- rubidium niobium selenide (RbNbSe3) (space group Cmc21): r²SCAN+rVV10 calculated band gap 0.00 eV
- Ca3NF3 (space group Pm-3m): hybrid DFT (HSE06) calculated band gap 3.40 eV
- calcium yttrium telluride (CaY2Te4) (space group C2/m): hybrid DFT (HSE06) calculated band gap 1.65 eV
- Na-In-Sn compound NaInSn2 (space group P212121): hybrid DFT (HSE06) calculated band gap 0.56 eV
- dicesium disulfide (space group Immm): DFT (r2SCAN) calculated band gap 2.02 eV
- Ho3Al4 (space group Immm): DFT (r2SCAN) (remark: 4f levels left out) calculated band gap 0.00 eV
- perovskite calcium hafnium sulfide: r²SCAN+rVV10 calculated band gap 1.80 eV
- Sr2CaBN3 (space group P4/mmm): DFT (r2SCAN) calculated band gap 1.23 eV
- 2H-YCuO2: hybrid DFT (HSE06) calculated band gap 3.95 eV [experiment: YCuO2 (phase not stated): optical gap 3.5 eV]
- Ni-Ir compound NiIr2 (space group Pnma): DFT (r2SCAN) calculated band gap 0.00 eV
- fluoborite (Mg3(BO3)F3): DD-r²SCANH calculated band gap 10.58 eV
- indium gallium nitride (InGa7N8) (space group Cm): hybrid DFT (HSE06) calculated band gap 2.67 eV
- lead tin sulfide (PbSnS2) (space group Pmc21): hybrid DFT (HSE06) calculated band gap 1.18 eV [experiment: PbSnS2 (Pnma): optical gap 1.05 eV]
- sodium gadolinium selenide (NaGd2Se3) (space group C2/m): hybrid DFT (HSE06) calculated band gap 0.00 eV
- barium hafnium oxide (Ba4Hf3O10) (space group I4/mmm): r²SCAN+rVV10 calculated band gap 4.20 eV
- Tl2Se3 (space group Cc): DFT (r2SCAN) calculated band gap 0.98 eV
- Sc-Mg compound Sc5Mg4 (space group I4/mmm): DFT (PBEsol) calculated band gap 0.00 eV
- cerium arsenide (Ce4As3) (space group I-43d): DFT (r2SCAN) calculated band gap 0.00 eV
- strontium oxide (SrO3) (space group P-421m): hybrid DFT (HSE06) calculated band gap 4.52 eV
- BaMgTe2 (space group Pnma): DFT (r2SCAN) calculated band gap 1.69 eV
- HgGe2Sb2 (space group R-3m): r²SCAN+rVV10 calculated band gap 0.00 eV
- orthorhombic silicon diarsenide: optB86b-vdW calculated band gap 0.82 eV
- Zn2GaO2N (space group P63mc): DFT (r2SCAN) calculated band gap 1.50 eV
- weberite-type La3TaO7: hybrid DFT (HSE06) calculated band gap 5.09 eV [experiment: band gap 4.6 eV (orthorhombic weberite)]
- Ag2CdSiSe2S2 (space group C2): hybrid DFT (HSE06) calculated band gap 1.72 eV
- gold scandium selenide (AuScSe2) (space group R-3m): hybrid DFT (HSE06) calculated band gap 1.67 eV
- cubic strontium tin oxide (space group Pm-3m): DD-r²SCANH with spin-orbit coupling calculated band gap 4.49 eV [experiment: SrSnO3 (Pnma): band gap 4.0 eV (approximate value)]
- barium magnesium oxide (BaMg2O3) (space group Immm): hybrid DFT (HSE06) calculated band gap 4.71 eV
- cadmium iron oxide (CdFeO4) (space group P2/c): hybrid DFT (HSE06) calculated band gap 1.29 eV
- rhombohedral LaAlO3 (space group R-3c): DD-r²SCANH with spin-orbit coupling calculated band gap 6.25 eV [experiment: band gap 5.6 eV (single crystal, optical measurement)]
- yttrium iridium oxide (Y3IrO7) (space group Cmcm): hybrid DFT (HSE06) calculated band gap 1.67 eV
- orthorhombic calcium metatantalate: r²SCANh calculated band gap 4.95 eV [experiment: CaTa2O6 (phase not stated): band gap 4.0 eV]